We ran DFT-PBEsol on a neutral platinum-on-germanium antisite defect (Pt_{Ge}) (4-fold site) in Ca2Cu4PtGe3 in P-4m2, no. 115 (30-atom simulation cell) and found that its density of electronic states g(E) within roughly 0.4 eV on either side of the Fermi level is 0.408 states/eV per atom.
When Fr2PdH6(110) surface in Fm-3m, no. 225 (slab thickness = 12.8 Å) is calculated with DFT (r2SCAN), the VBM depth below vacuum is 5.20 eV.
We ran DFT (r2SCAN) on Ag substituting for Pt in CaPtP in P-6m2 (25% Ag) and found that its a is 4.094 Å, its c-axis length is 4.184 Å, its average distance from the dopant site to its 3 nearest neighbors is 2.461 Å and its relative change in volume per atom is 1.505 %.
When TaV3Mo2Os2 in Pn-3m, no. 224 is calculated with OFR2 (remark: doubtful: it includes the strain energy of another functional's geometry), the mixing energy relative to Ta2MoOs and V2MoOs in the Fm-3m structure is 41.96 meV/atom.
We ran PET-OMat-S (machine-learned potential) on Ta3TiCo12 in Immm, no. 71 and found that its bulk elastic modulus is 203 GPa.
When a vanadium-for-titanium substitution in Ti2CAs in R-3m, no. 166 (on 1 of 14 sublattice sites) is calculated with DFT (r2SCAN), the energy of substitution is 0.88 eV.
We ran LDA+U on Ni2Mo3O8 in P63mc, no. 186 and found that its calculated widest band gap in the vicinity of the Fermi level is 1.275 eV and its calculated highest occupied to lowest unoccupied eigenvalue gap is 1.275 eV. In the lab, it shows a band gap of 1.7 eV (polar hexagonal A2Mo3O8 (kamiokite type), single crystal, optical transmittance).
When Pt6Ni5Al(100) surface in C2/m, no. 12 (slab thickness = 19.4 Å) is calculated with BEEF-vdW, the density of electronic states g(E) within roughly 0.2 eV on either side of the Fermi level is 1.254 states/eV per atom, the spin polarization near the Fermi level is -51.01 % and the maximum spin magnetic moment on a single atom is 0.669 μ_B.